Simulation summary

crystal & symmetry & experiment & theory & result \\
\hline
(100) monoclinic La$_2$Tm$_3$Ru$_2$ surface & No. 15 & - & PBEsol & work function 2.89 eV \\
orthorhombic K$_2$In(HF$_2$)S$_2$ & No. 20 & - & an optimally tuned hybrid (PBE-based, with a spin-orbit correction) & computed excess of the least direct gap over the band gap, by the optimally tuned hybrid 0.08 eV \\
triclinic Zn$_2$FeRu(P$_2$O$_7$)$_2$ & No. 2 & - & HSE06 & computed band gap 3.44 eV \\
rocksalt zinc monoxide & - & - & r2SCAN & binding energy of a hydrogen-like donor 5.7 meV; orbital radius of a hydrogen-like donor 51.2 Å; static permittivity that screens a point charge 24.9 \\
monoclinic EuMg$_7$Ga$_8$Al$_8$O$_{32}$ & No. 5 & - & r2SCAN & density 4.81 g/cm³; energy above competing phases 62 meV/atom; cohesive energy 5.58 eV/atom \\
(11$\bar{2}$2) hexagonal Y$_7$CdGa$_{16}$ surface & No. 191 & - & r2SCAN & work function 3.94 eV \\
Na2CaSiO4 & P213 & volume = 13.08 Å³/atom (diffraction) & r2SCAN & volume 12.9 Å³ per atom \\
orthorhombic lead(II) zirconate & No. 55 & - & HSE06 & computed band gap 3.86 eV \\
L12 Pt3In & Pm-3m & - & r2SCAN & shear modulus 68 GPa; Young's modulus 185 GPa \\
orthorhombic yttrium polyphosphate & No. 20 & YP3O9 (P21/m): volume = 14.33 Å³/atom (diffraction) & r2SCAN & volume 12.7 Å³ per atom \\
tetragonal Ni$_9$Zn$_{11}$ & No. 83 & - & r2SCAN & computed band gap 0.00 eV \\
monoclinic Sr$_{24}$MoSi$_7$O$_8$ & No. 6 & - & r2SCAN+rVV10 & volume 25.7 Å³ per atom \\